Calculated properties

We ran DFT (LDA) on CGe3PbSi3 (Pmm2) (remark: without LO-TO splitting) and found that its highest optical phonon frequency at Γ is 755 1/cm.

We ran rVV10 on tetragonal BrH4N (remark: without LO-TO splitting) and found that its highest optical phonon frequency at Γ is 3139 1/cm. In the lab, BrH4N (phase II, disordered cubic (CsCl type), P-43m) shows a highest zone-centre phonon of 3135 cm⁻¹ (single crystal, 300 K, F2 N-H stretch (nu3), highest Raman-active fundamental, Raman scattering).

When MgLaScCd (F-43m) (-1% uniaxial strain along [100]) is calculated with DFT-HSE06 (remark: without LO-TO splitting), the highest optical phonon frequency at Γ is 214 1/cm.

We ran HISS on ordered BeTe0.75Se0.25 (Amm2) (+2% (010) biaxial strain) (remark: without LO-TO splitting) and found that its highest optical phonon frequency at Γ is 527 1/cm.

When MnTa3 (Cmmm) is calculated with DFT-r2SCAN (remark: without LO-TO splitting), the highest optical phonon frequency at Γ is 252 1/cm.

When GaAl2As2Sb (I-4m2) (+0.75% uniaxial strain along [100]) is calculated with DFT-PBEsol (remark: without LO-TO splitting), the highest optical phonon frequency at Γ is 363 1/cm.

We ran DFT-PBEsol on ordered Ge0.25Sn0.625Si0.125 (Cmm2) (remark: without LO-TO splitting) and found that its highest optical phonon frequency at Γ is 334 1/cm.

We ran DFT-PBEsol on AlHfO6Ta (P42nm) (remark: without LO-TO splitting) and found that its highest optical phonon frequency at Γ is 833 1/cm.

We ran DFT-HSE06 on CaLaPdZn2 (Imm2) (-1.2% (100) biaxial strain) (remark: without LO-TO splitting) and found that its highest optical phonon frequency at Γ is 233 1/cm.

When AlCuIrPd (F-43m) ([110] axis strained uniaxially by +1%) is calculated with DFT-r2SCAN (remark: without LO-TO splitting), the highest optical phonon frequency at Γ is 300 1/cm.

We ran optPBE-vdW on CaSn2 (P-3m1) ([11-20] axis strained uniaxially by +1.5%) (remark: without LO-TO splitting) and found that its highest optical phonon frequency at Γ is 150 1/cm.

We ran PET-MAD-S 1.6 (machine-learned potential) on Ge3MoSiTi (C2) (-0.75% (010) biaxial strain) (remark: without LO-TO splitting) and found that its highest optical phonon frequency at Γ is 349 1/cm.

When I2Se2Zr (C2/m) (+2% (001) biaxial strain) is calculated with r2SCAN+D3(BJ) (remark: without LO-TO splitting), the highest optical phonon frequency at Γ is 320 1/cm.

When PPt5Ti (P4/mmm) is calculated with DFT-PBEsol (remark: without LO-TO splitting), the highest optical phonon frequency at Γ is 355 1/cm.

We ran DFT-r2SCAN on Be2Sn2P3As (C2) (+2.4% biaxial strain in the (001) plane, other dimensions held) (remark: without LO-TO splitting) and found that its highest optical phonon frequency at Γ is 509 1/cm.

We ran PET-OMat-S (machine-learned potential) on Hf2N3Y (P-3m1) (remark: without LO-TO splitting) and found that its highest optical phonon frequency at Γ is 507 1/cm.

We ran DFT-HSE06 on AsB5PSb3 (R3m) (+1.5% (10-10) biaxial strain) (remark: without LO-TO splitting) and found that its highest optical phonon frequency at Γ is 745 1/cm.

When WPd3Cu2 (P4/mmm) is calculated with DFT-PBEsol (remark: without LO-TO splitting), the highest optical phonon frequency at Γ is 240 1/cm.

When ordered Ta0.75Nb0.25AsS (Pm) is calculated with MACE-MPA-0 (machine-learned potential) (remark: without LO-TO splitting), the highest optical phonon frequency at Γ is 288 1/cm.

When Gd3KNa2S6 (C2/m) is calculated with SevenNet-0 (machine-learned potential) (remark: without LO-TO splitting), the highest optical phonon frequency at Γ is 263 1/cm.

When A15 vanadium-gallium (applied [110]–[001] shear of +3.6%) is calculated with PET-MAD-S 1.6 (machine-learned potential) (remark: without LO-TO splitting), the highest optical phonon frequency at Γ is 255 1/cm.

We ran DFT-r2SCAN on AgO2Pd (Pmmm) (-2% (001) biaxial strain) (remark: without LO-TO splitting) and found that its highest optical phonon frequency at Γ is 543 1/cm.

We ran DFT-PBEsol on ordered Mg0.4Cd0.6Se (I-4m2) (+1% (001) biaxial strain) (remark: without LO-TO splitting) and found that its highest optical phonon frequency at Γ is 303 1/cm.

We ran DFT-PBEsol on MgRh5 (R32) (-2.4% (0001) biaxial strain) (remark: without LO-TO splitting) and found that its highest optical phonon frequency at Γ is 355 1/cm.

When Sr4Te3 (R-3m) (at 2 gigapascals) is calculated with DFT-r2SCAN (remark: without LO-TO splitting), the highest optical phonon frequency at Γ is 162 1/cm.

When S4Te2Zr3 (P-3m1) (at 1.5 gigapascals) is calculated with rVV10 (remark: without LO-TO splitting), the highest optical phonon frequency at Γ is 314 1/cm.

When HgCd3Se2Te2 (Amm2) is calculated with DFT-PBEsol (remark: without LO-TO splitting), the highest optical phonon frequency at Γ is 169 1/cm.

We ran DFT-r2SCAN on ClGeN3 (P21/m) (remark: doubtful: it relaxed to a cell whose proportions differ from the given one's by over 8%; without LO-TO splitting) and found that its highest optical phonon frequency at Γ is 2189 1/cm.

When Ir4ScY (F-43m) is calculated with PET-MAD-S 1.6 (machine-learned potential) (remark: without LO-TO splitting), the highest optical phonon frequency at Γ is 229 1/cm.

When ordered PbS0.25Se0.5Te0.25 (R3m) (at 3 gigapascals) is calculated with DFT-HSE06 (remark: without LO-TO splitting), the highest optical phonon frequency at Γ is 213 1/cm.

We ran PBEsol+D3(BJ) on alpha-nitrogen (Pa-3) (at 1.5 gigapascals) (remark: without LO-TO splitting) and found that its highest optical phonon frequency at Γ is 2364 1/cm. When N2 (Pa-3) at ambient pressure is measured, the highest zone-centre phonon is 2328 cm⁻¹ (Raman).

When AuGeY (P63mc) is calculated with DFT-HSE06 (remark: without LO-TO splitting), the highest optical phonon frequency at Γ is 204 1/cm.